Simulation summary

When Gd2BiO2 (I4/mmm) is measured, a = 3.918 Å (powder). anti-ThCr2Si2-type Gd2BiO2 was studied in PBEsol, where its lattice parameter a equals 3.873 Å, its cell length c equals 13.48 Å, its calculated density equals 9.122 g/cm3 and its mean nearest-neighbour (NN) spacing equals 2.503 Å.
Ti6PtIn (Pm-3, cubic) was studied in HSE06, where its Poisson's ratio (Hill) equals 0.299, its speed of sound (longitudinal, polycrystalline) equals 5.639 km/s, its transverse wave speed c_T in a polycrystalline solid equals 3.018 km/s and its Debye characteristic temperature from elastic data equals 392.5 K.
Co5CuAl4 (P4/mmm, tetragonal) was studied in r2SCAN+rVV10, where its magnetic moment per atom equals 0.16 μB/atom.
Within r2SCAN+SOC, Au3AgIn3Sn2 (C222_1, orthorhombic) (remark: doubtful: it includes the strain energy of another functional's geometry) is found to have a ΔE_f of -0.19 eV per atom.
Within PBEsol, InB3N4 (Amm2) (+1.5% biaxial strain in the (010) plane) is found to have a directionally averaged hole effective mass (harmonic mean) of 0.580 mₑ, an E(ε) − E(0) of 5.782 meV atom⁻¹ and an average in-plane stress (tensile positive) of 6.546 GPa.
Within optPBE-vdW, Ni3InSn3 (Cm, monoclinic) (lattice parameters set to Ni3PdSn3 values) is found to have a calculated VBM–CBM gap of 0.00 eV.
Nb8CuNi3 (C2/m) was studied in PBEsol, where its incompressibility equals 193 GPa.
Within PBEsol, Cd5HgSTe5 (Pmm2, orthorhombic) is found to have an electron effective mass of 0.04 mₑ.
Within MACE-MPA-0 (machine-learned potential), Zr3W2 (I4/mmm, tetragonal) (uniaxial [001] strain of +1.6%) is found to have an E(ε) − E(0) of 1.577 meV atom⁻¹ and a uniaxial stress σ (positive in tension) of 1.626 GPa.
Within HSE06, Pt3Au2Ga2 (R-3m, rhombohedral) is found to have a lowest zone-center optical phonon frequency (negative if imaginary) of 63.08 cm⁻¹.
Within mBEEF, Sc3Pd2Ag (P4/mmm, tetragonal) is found to have a cell volume per atom of 18.6 Å^3/atom.
WCo5 (Cmmm) was studied in PBEsol+DMFT, where its long-time d-shell moment in the paramagnet (maximum over sites) equals 0.471 Bohr magnetons, its maximum equal-time d-shell moment equals 1.528 Bohr magnetons and its quasi-particle mass in units of the bare band mass equals 1.735.